Computed values

Formula  Symmetry  System  Functional  Remark  Result  observed
Bi$_{2}$Sb$_{4}$SeTe$_{8}$  P3m1, #156  +4.5% shear, axes [1-100] and [11-20]  HSE06+D3  -  mean distance to the nearest neighbour 2.973 Å; shortest distance from Bi to its first shell of neighbours 3.013 Å; longest distance from Bi to its first shell of neighbours 3.225 Å  -
Ga$_{3}$Rh$_{4}$Zr  R-3m, #166  -  r2SCAN  -  energy of formation -0.82 eV/atom  -
NiCuRh$_{8}$  P4/mmm, #123  at 16 gigapascals  LDA  -  density of states within about 0.2 eV of the Fermi level 1.277 states/eV per atom  -
SnSc$_{2}$PtO$_{6}$  R3, #146  -  r2SCAN  -  density of states within about 0.2 eV of the Fermi level 0.677 states/eV per atom  -
Al3Ga4P6As  R3m  -  evGW0@r2SCAN  -  calculated band gap 1.85 eV  -
InHgCsCl$_{6}$  P312, #149  -  PBEsol  -  bulk modulus 16 GPa  -
GeCl$_{2}$Br$_{2}$  C2/c, #15  at 1.5 gigapascals  DD-RSH-CAM  -  calculated band gap 6.22 eV  -
RuLaBa$_{2}$O$_{6}$  R-3, #148  -  r2SCAN  -  volume 15.7 Å³/atom  RuLaBa2O6 (P-1): volume 15.59 Å³/atom (diffraction)
PtNbHfS$_{6}$  P3m1, #156  +1% strain applied along the [11-20] axis  r2SCAN+D3(BJ)  -  reflectance at 589 nm 36.11 %; refractive index at 589 nm 3.707; extinction coefficient at 589 nm 1.027; refractive index at 193 nm 2.190; extinction coefficient at 193 nm 1.812  -
Ga$_{4}$BPAs$_{4}$  Imm2, #44  under biaxial strain of +2% in the (100) plane  vdW-DF3-opt2  doubtful: the gap is so narrow that the bands may be crossed or inverted  calculated band gap 0.06 eV  -
SnTe  Pnma, #62  +1% strain applied along the [010] axis  r2SCAN+rVV10  -  lattice constant a 12.28 Å; lattice constant b 4.470 Å; lattice constant c 4.729 Å; density 6.305 g/cm³; mean distance to the nearest neighbour 2.947 Å; shortest distance from Te to its first shell of neighbours 2.947 Å  unstrained SnTe (rock salt, Fm-3m): density 6.4 g/cm³ (300 K)
NiCo$_{5}$Se$_{8}$  F-43m, #216  -  PBEsol  -  calculated band gap 0.00 eV  -
Ga2Al2As3Sb  P3m1  -  HSE06  -  energy of formation -0.45 eV/atom  -
MoWNbTa  F-43m, #216  -  MS1  -  volume 16.5 Å³/atom  -
BeCd$_{3}$S$_{2}$Te$_{2}$  Pmm2, #25  -  r2SCAN  -  hole mass (harmonic mean over directions) 0.287 m_e  -
C$_{2}$N$_{2}$  Pbca, #61  (001) in-plane biaxial strain of +2%, no out-of-plane cell relaxation  HSE06+D3  -  mean distance to the nearest neighbour 1.153 Å; shortest distance from N to its first shell of neighbours 1.153 Å; longest distance from N to its first shell of neighbours 1.153 Å  -
Ni$_{8}$W  I4/mmm, #139  -  EAM (force field)  -  shear modulus (Hill average) 72.12 GPa; Young's modulus (Hill average) 192.7 GPa; elastic constant C11 320.2 GPa; elastic constant C12 82.44 GPa; elastic constant C13 181.9 GPa; elastic constant C33 229.1 GPa  -
Hg$_{2}$PdK$_{2}$Cl$_{8}$  C2/m, #12  (100) in-plane biaxial strain of +3%, no out-of-plane cell relaxation  PBEsol  doubtful  mean electron mass 1.48 m_e  -
Ta2Se  P4/nmm  -2% biaxial strain in the (001) plane  LDA  -  density of states within about 0.2 eV of the Fermi level 0.726 states/eV per atom  -
RbCl$_{3}$  R-3m, #166  -  PET-OMAD-S (machine-learned potential)  -  energy of formation -1.06 eV/atom  -
TaAs  P63/mmc  -  PET-OMAD-S (machine-learned potential)  -  energy of formation 0.13 eV/atom  -
WNbGe$_{2}$Si$_{2}$  C2/m, #12  at 10 gigapascals  v2-sregTM  -  density of states within about 0.2 eV of the Fermi level 0.244 states/eV per atom  -
UPt2In  I4/mmm  -  PBEsol  -  bulk modulus 162 GPa  -
Gd$_{2}$BaSe$_{3}$  C2/m, #12  under biaxial strain of +1.6% in the (100) plane  r2SCAN  -  net moment 0.00 μB/atom  -
NbNa$_{2}$CsSe$_{4}$  I-42m, #121  -  PET-MAD-S 1.6+D3(BJ) (machine-learned potential)  without LO-TO splitting  top optical phonon 315 cm-1  -
PdTiGe  P-62m, #189  +1% strain applied along the [1-100] axis  PBEsol  -  volume 15.3 Å³/atom  unstrained PdTiGe (P-62m): volume 15.52 Å³/atom (293 K, diffraction)
Al$_{3}$ScS$_{4}$F$_{4}$  P3m1, #156  -  SevenNet-0+D3(BJ) (machine-learned potential)  -  energy of formation -2.06 eV/atom  -
Bi$_{3}$SbSe$_{2}$Te$_{4}$  Pm, #6  -  HSE06+D3  -  calculated smallest direct gap 0.574 eV  -
C7H11NO4  P21  at 4 GPa  r2SCAN+D3(BJ)  -  lattice constant a 4.269 Å; lattice constant b 14.25 Å; lattice constant c 5.178 Å; density 1.837 g/cm³; mean distance to the nearest neighbour 1.084 Å; shortest distance from N to its first shell of neighbours 1.328 Å  -
Ga$_{2}$Ni$_{3}$Mn  P-3m1, #164  120° magnetic spiral  AM05  -  density of states within about 0.4 eV of the Fermi level 0.632 states/eV per atom; largest spin moment on one atom 3.263 μB  -
NiCo  Pmma, #51  at 5 gigapascals  PBEsol+SOC  -  density of states within about 0.2 eV of the Fermi level 1.047 states/eV per atom; largest spin moment on one atom 1.673 μB; largest orbital moment on one atom, in size 0.070 μB  NiCo (Fm-3m) at ambient pressure: ordered moment 1.8 μB (for Co, neutron diffraction)
C$_{10}$H$_{8}$N$_{2}$O$_{2}$Te  P-1, #2  -  DD-RSH-CAM  -  calculated band gap 3.93 eV  -